Q: What does DFT (r2SCAN) give for Zr3NbMo2N6 (Cm)?
A: The cell volume per atom is 11.5 Å³/atom.

Task: estimate the SevenNet-l3i5 (machine-learned potential) result for Co2NiCu (I4/mmm).
Answer: cell volume per atom 11.1 Å³/atom

Task: estimate the DFT (PBE) result for Te-I.
Answer: cell volume per atom 35.4 Å³/atom
In experiments on Te (P3121), the volume is 33.99 Å³/atom (diffraction).

Task: estimate the PET-OMat-S (machine-learned potential) result for Al₃In₅N₈ (Cm).
Answer: cell volume per atom 13.8 Å³/atom

Q: What does DFT (PBE) give for WRuAl (P-62m)?
A: The cell volume per atom is 15.1 Å³/atom.

Task: estimate the PET-OMat-S (machine-learned potential) result for chalcopyrite ZnSnSb₂.
Answer: cell volume per atom 32.8 Å³/atom

Q: What does SevenNet-l3i5 (machine-learned potential) give for gamma-SnF2 (P41212)?
A: The cell volume per atom is 19.1 Å³/atom.
When SnF2 (P212121) is measured, the volume is 18.11 Å³/atom (diffraction).

Task: estimate the MACE-MPA-0 (machine-learned potential) result for LiMg₂Sn (Cm).
Answer: cell volume per atom 22.1 Å³/atom

Q: What does DFT (PBE) give for CoAg (P6̄m2)?
A: The cell volume per atom is 14.6 Å³/atom.

Task: estimate the GFN1-xTB (tight binding) result for W₃VS₈ (Pmm2) (remark: doubtful: it relaxed to a cell whose proportions differ from the given one's by over 8%).
Answer: cell volume per atom 16.5 Å³/atom

Q: What does WC give for AgCuZn₂ (P4/mmm)?
A: The cell volume per atom is 13.7 Å³/atom.

Task: estimate the PET-OMAD-S+D3(BJ) (machine-learned potential) result for Hf₂Sn₂Se₃S₅ (Cm).
Answer: cell volume per atom 22.0 Å³/atom

Q: What does DFT (PBE) give for ZnSiSb₂ (P3m1)?
A: The cell volume per atom is 28.6 Å³/atom.

Task: estimate the DFT (PBE) result for Sc₂AlGaO₆ (Cm).
Answer: cell volume per atom 11.9 Å³/atom

Task: estimate the rev-vdW-DF2 result for WMoTe₄ (Pmma).
Answer: cell volume per atom 26.5 Å³/atom

Task: estimate the MACE-MPA-0 (machine-learned potential) result for H₂Zn₄AsPO₁₀ (P1).
Answer: cell volume per atom 11.9 Å³/atom

Task: estimate the DFT (PBEsol) result for InAl3As4 (Amm2).
Answer: cell volume per atom 24.1 Å³/atom

Task: estimate the DFT (PBEsol) result for SnSiO₄ (C222₁).
Answer: cell volume per atom 16.3 Å³/atom

Q: What does DFT (PBE) give for CdAs (Pbca)?
A: The cell volume per atom is 24.7 Å³/atom.

Q: What does PET-OMat-S (machine-learned potential) give for Mg₂SeS (P4/mmm)?
A: The cell volume per atom is 19.4 Å³/atom.

Q: What does DFT (r2SCAN) give for thenardite (Na₂SO₄)?
A: The cell volume per atom is 12.5 Å³/atom.
When Na2SO4 (Fddd) is measured, the volume is 12.67 Å³/atom (diffraction).

Task: estimate the PBE+rVV10L result for Sc₂Ge₂Se₅ (P3̄m1).
Answer: cell volume per atom 23.7 Å³/atom

Task: estimate the SevenNet-l3i5 (machine-learned potential) result for InAlCTe (R3m).
Answer: cell volume per atom 20.0 Å³/atom

Q: What does DFT (PBEsol) give for HfMoN₂ (P6̄m2)?
A: The cell volume per atom is 10.7 Å³/atom.